Computed values

r2SCAN meta-GGA run on delafossite AgScO₂ finished: average volume per atom = 13.8 Å³/atom
r2SCAN meta-GGA run on KYNi₃As₃O [P4/mmm, tetragonal] finished: average volume per atom = 18.0 Å³/atom
r2SCAN+rVV10 run on Rb₂IrTlH₆ [Fm3̄m, cubic] finished: average volume per atom = 14.8 Å³/atom
r2SCAN meta-GGA run on LuZnF5 [Cm] finished: average volume per atom = 13.6 Å³/atom
r2SCAN meta-GGA run on GdCoOsH6 [R3m] finished: average volume per atom = 9.2 Å³/atom
r2SCAN meta-GGA run on CaHf₂TaHg₂ [P4/mmm, tetragonal] finished: average volume per atom = 22.1 Å³/atom
r2SCAN meta-GGA run on RbTl2(IO3)2I [Cm] finished: average volume per atom = 23.2 Å³/atom
GGA-PBEsol run on AgCdAl₈ [R3m, rhombohedral] finished: average volume per atom = 16.7 Å³/atom
r2SCAN meta-GGA run on MgCdSnSe₄ [Pnma, orthorhombic] finished: average volume per atom = 26.4 Å³/atom
r2SCAN+D3 run on BaPtCl₅ [P4̄m2, tetragonal] finished: average volume per atom = 31.1 Å³/atom
HSE06 hybrid DFT run on cubic yttrium oxyfluoride [F4̄3m, cubic] finished: average volume per atom = 12.9 Å³/atom; vs observed: YOF (R-3m): volume = 13.10 Å³/atom (diffraction)
HSE06+D3 run on CaMgAsI [P3m1, trigonal] finished: average volume per atom = 28.3 Å³/atom
GGA-PBEsol run on Sr₄Cu₃Ga [P6̄m2, hexagonal] finished: average volume per atom = 30.9 Å³/atom
r2SCAN meta-GGA run on PbHfF₆ [Fm3̄m, cubic] finished: average volume per atom = 22.2 Å³/atom
r2SCAN meta-GGA run on Sr₃Cu₂Sc₂O₅S₂ [I4/mmm, tetragonal] finished: average volume per atom = 15.3 Å³/atom; vs observed: volume = 15.42 Å³/atom (diffraction)
r2SCAN+rVV10 run on ordered Cs₀.₅Rb₀.₅Cl [Fm3̄m, cubic] finished: average volume per atom = 31.9 Å³/atom
r2SCAN+rVV10 run on CaTe3 [P2], no spin finished: average volume per atom = 33.1 Å³/atom
r2SCAN+rVV10 run on Th₂FeSi₃ [P6/mmm, hexagonal] finished: average volume per atom = 19.9 Å³/atom
GGA-PBEsol run on calcium metatantalate [Pmc2₁, orthorhombic] finished: average volume per atom = 12.8 Å³/atom; vs observed: CaTa2O6 (Pnma): volume = 12.41 Å³/atom (diffraction)
r2SCAN meta-GGA run on TaMoB₂ [Amm2, orthorhombic] finished: average volume per atom = 10.8 Å³/atom
r2SCAN+rVV10 run on K₃Au₂C₆ [P3̄m1, trigonal] finished: average volume per atom = 19.9 Å³/atom
r2SCAN+rVV10 run on CaHf₂Se₄ [P2/m, monoclinic] finished: average volume per atom = 23.9 Å³/atom
r2SCAN+rVV10 run on Ag₂BeCl₆ [C222, orthorhombic] finished: average volume per atom = 22.2 Å³/atom
r2SCAN meta-GGA run on FrHg₂ [Imma, orthorhombic] finished: average volume per atom = 40.4 Å³/atom